trigonal Hf1 Mo3 S6 Te2 in P3m1 by rMS-RPBEl → density of states within about 0.4 eV of the Fermi level 0.177 states/eV per atom
rhombohedral Be1 Cd4 S1 Te4 in R3m by GW (G0W0@r²SCAN) → calculated smallest direct gap 1.390 eV
CoNi3Al4 in Pmmm, +1% biaxial strain in the (100) plane by DFT-r2SCAN → lattice constant a 2.789 Å, lattice constant b 4.096 Å, lattice constant c 8.202 Å, density 6.077 g/cm³, mean distance to the nearest neighbour 2.468 Å, shortest distance from Al to its first shell of neighbours 2.461 Å
In2Ga2GeO8 in C2/m, -3% biaxial strain in the (001) plane by HSE06@PBE → calculated band gap 3.53 eV
cubic Cd1 Pd1 in Pm-3m, same cell size and shape as PdIn by DFT-r2SCAN → density of states within about 0.2 eV of the Fermi level 0.390 states/eV per atom
rhombohedral Cd1 P4 Se1 Tl4 in R3m, ε_[1-100] = +3.6%, uniaxial by BEEF-vdW → energy relative to the unstrained cell 6.268 meV/atom, uniaxial stress, positive in tension 1.932 GPa
trigonal Al4 Ga4 S1 Se7 in P3m1, 3 GPa by B3PW91 → calculated smallest direct gap 2.420 eV
KNbO3 in Pm-3m, -0.5% uniaxial strain along [001] by DFT-HSE06 → onset of strong absorption (10 per μm) 3.732 eV, reflectance at 589 nm 15.06 %, refractive index at 589 nm 2.268, extinction coefficient at 589 nm 0.000, refractive index at 193 nm 2.130; vs measured: unstrained KNbO3 (Amm2): refractive index 2.3
orthorhombic Fe1 N2 Sr1 in Cmce, +1.5% (100) biaxial strain by DFT-r2SCAN → calculated band gap 0.00 eV
Ti7C2N5 in C2/m, at 8 GPa by DFT-r2SCAN → volume 9.4 Å³/atom
hexagonal Al1 As2 B3 N2 in P-6m2 by rev-vdW-DF2 → lattice constant a 3.505 Å, lattice constant c 11.26 Å, density 3.290 g/cm³, mean distance to the nearest neighbour 2.027 Å
GaN in P42/mnm by GFN1-xTB (tight binding) → volume 13.6 Å³/atom; vs measured: GaN (P63mc): volume 11.52 Å³/atom (diffraction)
Ni2SnSb in P-6m2, +1.5% biaxial strain in the (11-20) plane by MS1 → density of states within about 0.2 eV of the Fermi level 0.481 states/eV per atom, mean Fermi velocity 6.705 10⁵ m/s, energy relative to the unstrained cell 4.384 meV/atom, mean in-plane stress, positive in tension 2.661 GPa
trigonal Ba1 Bi1 O6 Sb1 in P312 by PBEsol+D3(BJ) → volume 16.6 Å³/atom
tetragonal Np2 Rh2 Sn1 in P4/mbm by DFT-r2SCAN → calculated band gap 0.00 eV
hexagonal Ir6 Ti1 V1 in P-6m2, 10 GPa by DFT-r2SCAN → lattice constant a 5.393 Å, lattice constant c 4.334 Å, density 19.04 g/cm³, mean distance to the nearest neighbour 2.666 Å, shortest distance from V to its first shell of neighbours 2.663 Å, longest distance from V to its first shell of neighbours 2.697 Å